DFT results

With DFT-r2SCAN, we obtain for defect chalcopyrite HgAl2Te4 a density of 5.505 g/cm³, a mean distance to the nearest neighbour of 2.668 Å, a lattice constant a of 6.230 Å, a lattice constant c of 11.89 Å and a mean distance from the Al site to its 4 nearest neighbours of 2.638 Å. As measured, it has a density of 5.816 g/cm³ (chalcopyrite type, tetragonal, X-ray density) and a = 6.004, c = 12.11 Å (defect chalcopyrite (uncertain), 298 K). With DFT-r2SCAN, we obtain for tetragonal ordered K0.5Na0.5AlTe2 (space group I422) a lowest optical phonon at the zone centre (negative if imaginary) of 18.04 cm⁻¹. Calculations on hexagonal SbBN2 (space group P-62m) with DFT (LDA) (remark: doubtful: it includes the strain energy of another functional's geometry) yield a formation energy of 0.20 eV/atom. Calculations on monoclinic In2AlPAs2 (space group Cm) (+1.6% [010] uniaxial strain) with DFT (LDA) yield a calculated band gap of 0.65 eV. With DFT-r2SCAN, we obtain for LaH2 (space group Fm-3m) (on the lattice of LuH2) (remark: without LO-TO splitting) a highest zone-center phonon of 1374 cm-1. Calculations on monoclinic Lu4S5O (space group Cm) with MACE-MPA-0+D3(BJ) (machine-learned potential) yield a volume of 20.0 Å³/atom. With DFT-PBE, we obtain for tetragonal TeO2 (tellurium dioxide) (space group P43212) a volume of 15.7 Å³/atom. In experiments on it, the volume is 14.66 Å³/atom (diffraction). Calculations on a two-dimensional (2D) nanosheet of ordered Mg0.5Cd0.5I1.25Cl0.75 (strained +2% along both in-plane axes) with DFT-PBE yield an electron affinity of 3.93 eV. With DFT-HSE06, we obtain for rhombohedral PbLa2TiO6 (space group R-3) a calculated band gap of 3.12 eV. Calculations on rhombohedral ordered In0.5Ga0.5Se (space group R3m) with PBE+D3(BJ) yield an electron effective mass of 0.07 m_e. Calculations on orthorhombic Cr2MoO9 (space group Cmmm) with PET-OMat-S (machine-learned potential) yield a lowest optical phonon at the zone centre (negative if imaginary) of -290.1 cm⁻¹. With PET-OMat-S (machine-learned potential), we obtain for monoclinic HfMoO5 (space group C2/m) a volume of 14.6 Å³/atom. Calculations on artroeite (H2PbAlO2F3) (+2.4% biaxial strain parallel to (001), zero out-of-plane strain) with CHGNet 0.3.0 (machine-learned potential) yield an energy relative to the unstrained cell of 3.838 meV/atom and a mean in-plane stress, positive in tension of 1.978 GPa. With revTPSS, we obtain for orthorhombic ordered Ge0.25Si0.75O2 (space group Cmmm) an electron effective mass of 0.38 m_e. Calculations on orthorhombic In3PAsSb (space group Imm2) with PBEsol+D3 yield a volume of 29.1 Å³/atom. Calculations on orthorhombic Ga3Al3P5As (space group Pmm2) (-0.5% [100] uniaxial strain) with GFN1-xTB (tight binding) yield a volume of 22.0 Å³/atom.